Al2Se3 (aluminum selenide) in Imm2, No. 44 was studied in DFT (PBEsol), where its atomic volume equals 24.5 A^3/atom. When Al2Se3 (Cc) is measured, the volume is 24.63 Å³/atom (diffraction). Within DFT (PBEsol), Zr2CSb in P63/mmc, No. 194 is found to have a bulk modulus B of 144 GPa.